First-principles data

Task: estimate the r2SCAN result for HgCoS2 (R3m).
Answer: largest atomic magnetic moment 2.31 μB, saturation magnetization 0.00 T and ferromagnetic stabilization energy relative to the lowest competing magnetic order -94 meV per magnetic atom

Task: estimate the PBEsol result for the molybdenum chromium silicide Mo₂CrSi₂ (P4/mbm).
Answer: largest atomic magnetic moment 1.95 μB, saturation magnetization 0.00 T, abs((N_↑ − N_↓)/(N_↑ + N_↓)) at EF 0.00 % and ferromagnetic stabilization energy relative to the lowest competing magnetic order -82 meV per magnetic atom

Q: What does r2SCAN+U give for the lithium iron gallium oxide LiFe₄GaO₈ (F4̄3m)?
A: The largest atomic magnetic moment is 3.96 μB, the saturation magnetization is 0.00 T and the ferromagnetic stabilization energy relative to the lowest competing magnetic order is -4 meV per magnetic atom.
When Li0.5Fe2Ga0.5O4 (alloy) is measured, the saturation moment per atom is 0.4 μB (78 K, quenched from 900 °C).

Task: estimate the r2SCAN result for Na₃FeSc₂Ir₂O₉ (P6̄m2).
Answer: largest atomic magnetic moment 3.60 μB, saturation magnetization 0.00 T and ferromagnetic stabilization energy relative to the lowest competing magnetic order -328.4 meV per magnetic atom

Task: estimate the r2SCAN result for manganese(II) phosphide (Mn₃P₂) (P3̄m1).
Answer: largest atomic magnetic moment 4.12 μB, saturation magnetization 0.00 T, abs((N_↑ − N_↓)/(N_↑ + N_↓)) at EF 0.00 % and ferromagnetic stabilization energy relative to the lowest competing magnetic order -267 meV per magnetic atom

Q: What does r2SCAN+U give for the chromium molybdenum oxide CrMoO₄ (Cmmm)?
A: The largest atomic magnetic moment is 2.43 μB, the saturation magnetization is 0.73 T and the ferromagnetic stabilization energy relative to the lowest competing magnetic order is 22.6 meV per magnetic atom.

Task: estimate the PBEsol result for LiV₄TlC₄₂S₈ (P3) (remark: the magnetic order is undecided).
Answer: largest atomic magnetic moment 0.72 μB, saturation magnetization 0.04 T, abs((N_↑ − N_↓)/(N_↑ + N_↓)) at EF 61 % and ferromagnetic stabilization energy relative to the lowest competing magnetic order 0.0 meV per magnetic atom

Task: estimate the r2SCAN+U result for nickel perrhenate (NiRe₂O₈) (P3̄m1) (remark: the magnetic order is undecided).
Answer: largest atomic magnetic moment 1.73 μB, saturation magnetization 0.13 T and ferromagnetic stabilization energy relative to the lowest competing magnetic order 0.0 meV per magnetic atom

Task: estimate the r2SCAN result for the potassium cobalt oxide K₂CoO₃ (P2₁/m).
Answer: largest atomic magnetic moment 2.76 μB, saturation magnetization 0.00 T and ferromagnetic stabilization energy relative to the lowest competing magnetic order -320 meV per magnetic atom

Q: What does r2SCAN give for YCo3Si (P4/nmm) (remark: the magnetic order is undecided)?
A: The largest atomic magnetic moment is 1.94 μB, the saturation magnetization is 0.47 T, the abs((N_↑ − N_↓)/(N_↑ + N_↓)) at EF is 29 % and the ferromagnetic stabilization energy relative to the lowest competing magnetic order is 1 meV per magnetic atom.

Task: estimate the r2SCAN+rVV10 result for Re(NH₃)₂O(OH)₂·2H₂O (P2₁/c).
Answer: largest atomic magnetic moment 1.07 μB and saturation magnetization 0.00 T

Task: estimate the r2SCAN result for Gd2Nb2O7 (Fd-3m) (remark: the magnetic order is undecided).
Answer: largest atomic magnetic moment 6.84 μB, saturation magnetization 0.00 T and abs((N_↑ − N_↓)/(N_↑ + N_↓)) at EF 0.00 %

Task: estimate the r2SCAN+rVV10 result for the mercury niobium selenide HgNbSe₃ (P1) (remark: the magnetic order is undecided).
Answer: largest atomic magnetic moment 0.55 μB, saturation magnetization 0.08 T, abs((N_↑ − N_↓)/(N_↑ + N_↓)) at EF 40 % and ferromagnetic stabilization energy relative to the lowest competing magnetic order 0.0 meV per magnetic atom

Task: estimate the r2SCAN result for the magnesium tungsten molybdenum nitride MgW₂MoN₆ (P1).
Answer: largest atomic magnetic moment 0.58 μB, saturation magnetization 0.00 T and ferromagnetic stabilization energy relative to the lowest competing magnetic order -21 meV per magnetic atom

Task: estimate the r2SCAN+rVV10 result for CoGeS₄ (R3̄m) (remark: the magnetic order is undecided).
Answer: largest atomic magnetic moment 0.18 μB, saturation magnetization 0.03 T, abs((N_↑ − N_↓)/(N_↑ + N_↓)) at EF 10 % and ferromagnetic stabilization energy relative to the lowest competing magnetic order 1 meV per magnetic atom

Q: What does r2SCAN+U give for NaFeOF2 (P63/mmc)?
A: The largest atomic magnetic moment is 3.88 μB, the saturation magnetization is 0.00 T and the ferromagnetic stabilization energy relative to the lowest competing magnetic order is -191.8 meV per magnetic atom.

Task: estimate the HSE06 result for CsCoO2 (P212121).
Answer: largest atomic magnetic moment 2.77 μB, saturation magnetization 0.00 T and ferromagnetic stabilization energy relative to the lowest competing magnetic order -229 meV per magnetic atom
Experiment gives CsCoO2 (Cmce) an ordered moment of 2.628 μB (for Co, 300 K, neutron powder diffraction).

Q: What does r2SCAN+U+rVV10 give for molybdenum oxytribromide (MoOBr₃) (P4₂nm) (remark: the magnetic order is undecided)?
A: The largest atomic magnetic moment is 0.45 μB, the saturation magnetization is 0.09 T and the ferromagnetic stabilization energy relative to the lowest competing magnetic order is 0.0 meV per magnetic atom.

Task: estimate the r2SCAN+U result for manganese(II) oxide (MnO) (Pca2₁).
Answer: largest atomic magnetic moment 4.02 μB, saturation magnetization 0.00 T and ferromagnetic stabilization energy relative to the lowest competing magnetic order -131 meV per magnetic atom
In the lab, MnO (Fm-3m) shows an ordered moment of 4.79 μB (for Mn).

Q: What does r2SCAN give for the yttrium nickel hafnium nitride YNiHfN₃ (R3m)?
A: The largest atomic magnetic moment is 1.26 μB, the saturation magnetization is 0.00 T and the ferromagnetic stabilization energy relative to the lowest competing magnetic order is -5 meV per magnetic atom.

Q: What does r2SCAN give for TiW3Fe4 (Im-3m)?
A: The largest atomic magnetic moment is 2.09 μB, the saturation magnetization is 0.67 T, the abs((N_↑ − N_↓)/(N_↑ + N_↓)) at EF is 46 % and the ferromagnetic stabilization energy relative to the lowest competing magnetic order is 22 meV per magnetic atom.

Q: What does r2SCAN give for NbMn6Al6Si8 (I4mm) (remark: the magnetic order is undecided)?
A: The largest atomic magnetic moment is 1.16 μB, the saturation magnetization is 0.05 T, the abs((N_↑ − N_↓)/(N_↑ + N_↓)) at EF is 1 % and the ferromagnetic stabilization energy relative to the lowest competing magnetic order is -2 meV per magnetic atom.

Task: estimate the r2SCAN result for YNb₃Fe₈ intermetallic (P3m1).
Answer: largest atomic magnetic moment 2.66 μB, saturation magnetization 1.11 T and abs((N_↑ − N_↓)/(N_↑ + N_↓)) at EF 29 %

Q: What does r2SCAN+U+rVV10 give for NiSn2O5 (Pm)?
A: The largest atomic magnetic moment is 1.67 μB, the saturation magnetization is 0.00 T and the ferromagnetic stabilization energy relative to the lowest competing magnetic order is -2 meV per magnetic atom.